Computed values

Within PBEsol, a neutral Sr vacancy in BaSrZrGeO6 (space group F-43m) (40-atom cell) is found to have a calculated widest gap near the Fermi level of 4.051 eV and a calculated gap between filled and empty levels of 0.000 eV.
The neutral point defect V_Se in SiSe2 (space group Ibam, #72) (48-atom cell) was studied in rev-vdW-DF2, where its calculated widest gap near the Fermi level equals 1.438 eV and its calculated gap between filled and empty levels equals 1.438 eV. Experiment gives undoped SiSe2 (phase not stated) a band gap of 2.4 eV.
The point defect Se_Cl (next to 1 Ag and 3 Li) in LiAgCl2 (space group R3m, #160) (1 in 14) was studied in PBEsol, where its calculated widest gap near the Fermi level equals 2.102 eV and its calculated gap between filled and empty levels equals 0.000 eV.
2H-WSe2 (space group P63/mmc) was studied in PBE+D3(BJ), where its calculated widest gap near the Fermi level equals 0.867 eV and its calculated gap between filled and empty levels equals 0.867 eV. In the lab, WSe2 (P63/mmc) shows a band gap of 1.2 eV (indirect).
Within HSE06@PBE, a neutral Te vacancy in Bi2Te2Se (space group R-3m) (35-atom cell) is found to have a calculated widest gap near the Fermi level of 0.689 eV and a calculated gap between filled and empty levels of 0.689 eV. Experiment gives undoped Bi2Te2Se (kawazulite, rhombohedral tetradymite-type, R-3m) a band gap of 0.3 eV (single crystal, 295 K, infrared reflectance with Kramers-Kronig analysis).
Within r2SCAN, Hf substituting for Th in ThPtSn (space group F-43m) (1 in 8) is found to have a calculated widest gap near the Fermi level of 0.785 eV and a calculated gap between filled and empty levels of 0.785 eV.
The neutral point defect V_Sc (site 1 of 2) in Sc2AlN3 (space group P21/m, #11) (24-atom cell) was studied in r2SCAN (remark: doubtful: the moment doesn't fit the electron count, so bands are partly filled on this k-mesh), where its calculated widest gap near the Fermi level equals 1.225 eV and its calculated gap between filled and empty levels equals 0.000 eV.
Within PBE0, ScAlO3 (space group R32, #155) is found to have a calculated widest gap near the Fermi level of 7.060 eV and a calculated gap between filled and empty levels of 7.060 eV.
Within PBEsol0, the point defect S_Ge (site 1 of 5) in ordered Si0.5Ge0.5 (space group Imm2, #44) (10% S) is found to have a calculated widest gap near the Fermi level of 1.569 eV and a calculated gap between filled and empty levels of 1.569 eV. Measurements on Si0.5Ge0.5 (alloy, amorphous) find an optical gap of 1.43 eV (film, hydrogenated a-Si,Ge:H, about 50 at.% Ge, magnetron sputtered, Tauc plot).
The neutral point defect Ti_Si in sphene (CaTiSiO5) (space group C2/c, #15) (32-atom cell) was studied in HSE06, where its calculated widest gap near the Fermi level equals 4.743 eV and its calculated gap between filled and empty levels equals 4.743 eV.
The neutral point defect V_O (site 2 of 2) in GaAlO3 (space group R32, #155) (40-atom cell) was studied in HSE06@PBE, where its calculated widest gap near the Fermi level equals 3.633 eV and its calculated gap between filled and empty levels equals 3.633 eV. Experimentally, GaAlO3 (alloy, R-3c) has a band gap of 6.45 eV (film, XPS energy-loss onset).
Within PBE+D3(BJ), the point defect Cl_S in MoSSe (space group P-6m2, #187) (1 in 8) is found to have a calculated widest gap near the Fermi level of 0.387 eV and a calculated gap between filled and empty levels of 0.000 eV. Experiment gives MoSSe (P3m1) a band gap of 1.96 eV (film, 1 layer, 13 K, scanning tunnelling spectroscopy).